{"formula": "CS2", "sg": "Cmce, no. 64", "case": "0.5 GPa", "xc": "rVV10", "cell volume per atom [A^3/atom]": 23.6}
{"formula": "C12H8N2Se4", "sg": "P-1", "xc": "rVV10", "compression modulus [GPa]": 19}
{"formula": "hexagonal graphite (C)", "case": "ε_[1-100] = +1.5%, uniaxial", "xc": "DFT-HSE06", "calculated band gap [eV]": 0.00, "experimental value": "unstrained C (graphite, P63/mmc): band gap 0.0 eV (0 K)"}
{"formula": "CoIrSi4", "sg": "P4/mmm", "xc": "DFT-PBEsol", "wavenumber of the lowest-lying optical phonon at the Brillouin zone centre (negative if imaginary) [cm^-1]": 135.9}
{"formula": "CoCd", "sg": "P6/mmm, no. 191", "case": "magnetic moments in a 120° arrangement", "xc": "DFT-PBEsol", "remark": "doubtful", "ΔE with respect to the parallel-spin start [meV per Co atom]": 151.9}
{"formula": "GaAl6P6Sb", "sg": "R3m, no. 160", "xc": "PET-OMAD-S (machine-learned potential)", "cell volume per atom [A^3/atom]": 21.5}
{"formula": "In6GaN7", "sg": "R3", "case": "-1.2% uniaxial strain along [1-100]", "xc": "DFT-HSE06", "calculated band gap [eV]": 0.72}
{"formula": "C4H6N4O4", "sg": "R-3, no. 148", "case": "4 GPa", "xc": "r²SCAN+D4", "cell volume per atom [A^3/atom]": 7.9, "experimental value": "C4H6N4O4 (R-3) at ambient pressure: volume 9.41 Å³/atom (293 K, diffraction)"}
{"formula": "VCrFe", "sg": "P4/nmm, no. 129", "xc": "TM", "remark": "doubtful", "near-Fermi-level density of states (DOS, window half-width ≈ 0.2 eV) [states/eV per atom]": 0.590, "spin polarization P close to the Fermi level [%]": -0.40, "maximum local spin moment [Bohr magnetons]": 1.937}
{"formula": "Ca3MgC6", "sg": "Pm, no. 6", "xc": "DFT-r2SCAN", "cell volume per atom [A^3/atom]": 15.8}
{"formula": "In7AsSb6", "sg": "I-4m2, no. 119", "xc": "DFT-r2SCAN", "cell volume per atom [A^3/atom]": 34.2}
{"formula": "CrMn2I6", "sg": "C2/m, no. 12", "xc": "PBEsol+SOC", "magnetic moment [μB/atom]": 1.55}
{"formula": "C6H7N3O3", "sg": "P2_1/c, no. 14", "case": "biaxially strained by +1.6% in the (001) plane, cell otherwise fixed", "xc": "N12", "remark": "doubtful", "electron band mass [mₑ]": 4.99}
{"formula": "Pd2Ni", "sg": "I4/mmm, no. 139", "case": "without spin polarization", "xc": "WC", "near-Fermi-level density of states (DOS, window half-width ≈ 0.4 eV) [states/eV per atom]": 2.079}
{"formula": "C4H4I2ZnN2", "sg": "C2/c, no. 15", "xc": "r²SCAN+D3(BJ)", "ΔHf [eV per atom]": -0.18}
{"formula": "TaWIr6", "sg": "P-6m2, no. 187", "case": "(0001) in-plane biaxial strain of -2%", "xc": "BEEF-vdW", "near-Fermi-level density of states (DOS, window half-width ≈ 0.2 eV) [states/eV per atom]": 0.505, "strain energy [meV atom⁻¹]": 26.98, "average in-plane stress (σxx + σyy)/2 (tensile > 0) [GPa]": -14.88}
{"formula": "Re2CrMn3", "sg": "R-3m", "xc": "PET-OMat-S (machine-learned potential)", "compression modulus [GPa]": 289}
{"formula": "Be2Zn2STe3", "sg": "R3m, no. 160", "case": "sheared by +1.12% between the [11-20] and [0001] axes", "xc": "DFT-HSE06", "mean nearest-neighbour distance [angstrom]": 2.368, "minimum distance from Be to its nearest neighbors [angstrom]": 2.080, "longest Be–neighbour distance in the first coordination sphere [angstrom]": 2.466}
{"formula": "Ni4AgSe8", "sg": "F-43m, no. 216", "case": "ε_[111] = +1.6%, uniaxial", "xc": "DFT (LDA)", "near-Fermi-level density of states (DOS, window half-width ≈ 0.4 eV) [states/eV per atom]": 0.623}
{"formula": "Ga2Se2Te", "sg": "I41md", "case": "-0.5% biaxial strain in the (100) plane", "xc": "DD-PBE0", "calculated minimum direct band gap [eV]": 2.618}
{"formula": "Ba2PdSe", "sg": "R-3m, no. 166", "xc": "DFT (LDA)", "cell volume per atom [A^3/atom]": 32.9}
{"formula": "Pb3SnTeSSe2", "sg": "C2/m", "xc": "SOGGA", "remark": "doubtful: it includes the strain energy of another functional's geometry", "ΔHf [eV per atom]": -0.42}
{"formula": "Zr2C", "sg": "P-3m1", "case": "on the lattice of Ti2C", "xc": "DFT (LDA)", "near-Fermi-level density of states (DOS, window half-width ≈ 0.2 eV) [states/eV per atom]": 0.717, "mean Fermi velocity ⟨vF⟩ [10⁵ m/s]": 3.842}
{"formula": "Bi2RuAlO6", "sg": "R-3m, no. 166", "xc": "MACE-MPA-0 (machine-learned potential)", "remark": "without LO-TO splitting", "highest phonon wavenumber at q = 0 (without LO–TO splitting) [cm^-1]": 640}
{"formula": "La3Pd4Cd4", "sg": "Immm, no. 71", "xc": "DFT-PBEsol", "wavenumber of the lowest-lying optical phonon at the Brillouin zone centre (negative if imaginary) [cm^-1]": 50.64}
{"formula": "SmCo3B", "sg": "Pm-3m, no. 221", "case": "in the SmRh3B lattice", "xc": "SevenNet-l3i5 (machine-learned potential)", "polycrystalline longitudinal elastic wave velocity vl [km s⁻¹]": 3.106, "aggregate shear-wave velocity VS [km s⁻¹]": 1.738, "Debye temperature (elastic) [K]": 232.1}
{"formula": "Mg5PdIn2", "sg": "I4/mmm", "case": "+1% biaxial strain in the (001) plane, other dimensions held", "xc": "DFT-HSE06", "remark": "doubtful", "near-Fermi-level density of states (DOS, window half-width ≈ 0.2 eV) [states/eV per atom]": 0.363}
{"formula": "CoNiInSb", "sg": "Pmn2_1, no. 31", "xc": "DFT-r2SCAN", "calculated band gap [eV]": 0.00}
{"formula": "stannite Cu2ZnSnSe4", "case": "sheared by +4.5% between the [110] and [001] axes", "xc": "DFT-PBEsol", "strain energy [meV atom⁻¹]": 5.020, "shear stress σs [GPa]": 1.580}
{"formula": "SrAg3Ga", "sg": "I4mm, no. 107", "xc": "GAM", "near-Fermi-level density of states (DOS, window half-width ≈ 0.2 eV) [states/eV per atom]": 0.508}
{"formula": "MgAl2O4 spinel", "sg": "Fd-3m, no. 227", "case": "ε_[111] = -0.75%, uniaxial", "xc": "DSH", "remark": "doubtful: the k-mesh, or the interpolation on it, may be too coarse", "strong optical absorption onset E_onset at 10 μm⁻¹ [eV]": 9.237}
{"formula": "TaPt2S2Se4", "sg": "P3m1, no. 156", "xc": "r²SCAN+rVV10", "near-Fermi-level density of states (DOS, window half-width ≈ 0.2 eV) [states/eV per atom]": 0.260}